AlBeInS2Se2 (C2, No. 5) by hybrid DFT (HSE06) => theoretical band gap 2.77 eV
Se2Zr (R3m, No. 160), with the lattice vectors of MoSe2 by rVV10 => theoretical band gap 0.00 eV; vs measured: unstrained Se2Zr (P-3m1): band gap = 1.2 eV
BCK (P63/mmc, No. 194) by PBEsol on HSE06 bands with spin–orbit coupling => electron mobility at 300 K (mean over directions) 253.6 cm²/(V s), electron mobility at 300 K (in the basal plane) 303.1 cm²/(V s), electron mobility at 300 K (along c) 154.7 cm²/(V s), hole mobility at 300 K (mean over directions) 76.89 cm²/(V s), hole mobility at 300 K (in the basal plane) 95.44 cm²/(V s), hole mobility at 300 K (along c) 39.78 cm²/(V s)
AgNiY2 (Amm2, No. 38) by DFT-PBEsol => volume 21.6 Å³ per atom
KAlS2 (P-4m2) by WC => formation energy -1.16 eV per atom
Cd2HgS2Te (P3m1, No. 156) by PET-OMAD-S (machine-learned potential) => formation energy -0.38 eV per atom
GaNaO2 (R-3m, No. 166) by DFT-PBEsol => volume 10.3 Å³ per atom; vs measured: GaNaO2 (Pna21): volume = 13.12 Å³/atom (diffraction)
Rh2SnY (I4/mmm, No. 139) by HISS => elastic Debye temperature 354.1 K
ordered Mg0.5Zn0.25Cd0.25Te (Pm, No. 6) by DFT (r2SCAN) (remark: without LO-TO splitting) => highest zone-center phonon 262 cm⁻¹
ClO3ScSe (P21/m, No. 11) by DFT (r2SCAN) => density 3.295 g/cm³, mean distance to the nearest neighbour 1.903 Å, lattice constant a 5.073 Å, lattice constant b 6.612 Å, lattice constant c 6.265 Å, β of the conventional cell 95.97 °
As2BiY3 (P-3m1, No. 164), (0001) biaxial strain, ε = -0.8% by hybrid DFT (HSE06) => density of states within about 0.2 eV of the Fermi level 0.150 states/eV per atom, energy relative to the unstrained cell 1.234 meV/atom, mean in-plane stress, positive in tension -0.877 GPa
WAs2 (C2/m), +3% uniaxial strain along [010] by DFT-PBEsol => lowest optical phonon at the zone centre (negative if imaginary) 119.6 cm⁻¹
Cd3SeTe5Zn3 (P3m1, No. 156), +3% uniaxial deformation along [0001] by PET-MAD-S 1.6+D3(BJ) (machine-learned potential) => energy relative to the unstrained cell 6.058 meV/atom, uniaxial stress, positive in tension 2.174 GPa
As3In4N (Pm-3m, No. 221) by HISS => volume 20.1 Å³ per atom
MgTaN2 (I41/amd) by MACE-MPA-0 (machine-learned potential) => formation energy -1.16 eV per atom
CsRbPb2I6 (Pmn21) by DFT (r2SCAN) => transverse speed of sound in a polycrystal 1.110 km/s, elastic Debye temperature 103.3 K